DFT results

B2 rubidium chloride, (110) face, 16.5 Å thick film | PBEsol+D3 | surface energy: 0.4 J/m2
Hf3NbC4 (No. 166), (11-20) face, 6.5 Å thick film | DFT-r2SCAN | calculated band gap: 0.0 eV
MnS (Fm-3m), (001) surface, 12.4 Å film | LDA (VWN) (remark: not the ground state) | net magnetic moment: 2.0 μB/atom
Ga4PAs2Sb (No. 8) | PET-OMat-S (machine-learned potential) | bulk modulus: 57 GPa
monoclinic ZrO2 (P21/c), (001) surface, 5.2 Å film | SevenNet-l3i5+D3(BJ) (machine-learned potential) | surface energy: 1.4 J/m2; vs experiment: ZrO2 (monoclinic, P21/c): mean surface energy 1.9 J/m² (surface enthalpy, derived from experimental data)
In2Ga3As5 (Cm) | MACE-MPA-0+D3(BJ) (machine-learned potential) (remark: without LO-TO splitting) | highest zone-center phonon frequency: 253 cm-1; vs experiment: In0.4Ga0.6As (alloy, F-43m): highest zone-centre phonon 260 cm⁻¹ (far-infrared reflectivity)
HfTiN (No. 31), neutral Ti-site vacancy, simulation box of 24 atoms | DFT-r2SCAN | density of states within about 0.4 eV of the Fermi level: 0.521 states/eV per atom
2H-vanadium ditelluride, 2D form, N = 4 layers | DFT (LDA) | work function: 5.3 eV; vs experiment: VTe2 (P-3m1): work function 4.7 eV (film, 1 layer, (001) face, 300 K, synchrotron photoemission)
SnGeSeTe (No. 160), (11-20) face, 6.3 Å thick film | HSE06@PBE | calculated band gap: 0.7 eV
Ti4Nb2C3N3 (No. 6), W substitutional on Ti (site 4 of 4), 12.5% W doping | DFT-PBEsol | lattice constant a: 5.283 Å | lattice constant b: 3.047 Å | lattice constant c: 7.488 Å | mean distance from the doped site to its 6 nearest neighbours: 2.150 Å | change in volume per atom: 0.276 %
In4AlGaP4As2 (No. 3), Sn substitutional on As, 1/4 substitution | DFT-PBEsol | lattice constant a: 5.774 Å | lattice constant b: 5.777 Å | lattice constant c: 9.385 Å | mean distance from the doped site to its 4 nearest neighbours: 2.727 Å | change in volume per atom: 1.747 %
LaSc2RuO6 (R3), Ge substituting for Ru, 1 in 4 | DFT-r2SCAN | net spin moment of the cell: 2 μB | largest spin moment on one atom: 0.422 μB
beta-tellurium trioxide, (11-20) face, 10.1 Å thick film | PBE+D4 | electron affinity: 8.5 eV
AlBN2 (No. 38) | rev-vdW-DF2 (remark: doubtful: the cell and its end members may not have kept one structure) | energy of mixing from BN and AlN in the P-6m2 structure: 208.1 meV/atom
zirconium diarsenide (No. 62), neutral As-site vacancy (8-fold site), As-rich environment, 24 atoms per supercell | PET-MAD-S 1.6 (machine-learned potential) | formation energy: 1.0 eV
ZrHf2TiO8 (No. 6) | DFT (LDA) | volume: 19 Å³/atom
CrAu4 (No. 87), (110) face, 13.8 Å thick film | PW91 | work function: 5.0 eV
TiNi6Al (No. 123), neutral Ti-site vacancy, simulation box of 32 atoms | DFT-PBE | mean outward shift of the defect site's first shell of neighbours: -0.040 Å | largest shift of a host atom: 0.056 Å
LiY3S3TeSe (P-6) | DFT-HSE06 | calculated band gap: 2.4 eV
In2AlAs2Sb (No. 44), (010) face, 8.7 Å thick film | DFT-r2SCAN | ionization energy: 4.9 eV
rutile tungsten dioxide, (100) face, 10.0 Å thick film | DFT-PBE | density of states within about 0.2 eV of the Fermi level: 0.354 states/eV per atom
Hf2ZrTiN4 (No. 160) | DFT-PBEsol | lattice constant a: 3.145 Å | lattice constant c: 30.73 Å
WSiC2 (No. 160), (11-20) face, 7.8 Å thick film | DFT-PBE | density of states within about 0.2 eV of the Fermi level: 0.414 states/eV per atom
IrPtSi2 (No. 11), (001) face, 18.3 Å thick film | DFT-PBE | work function: 4.7 eV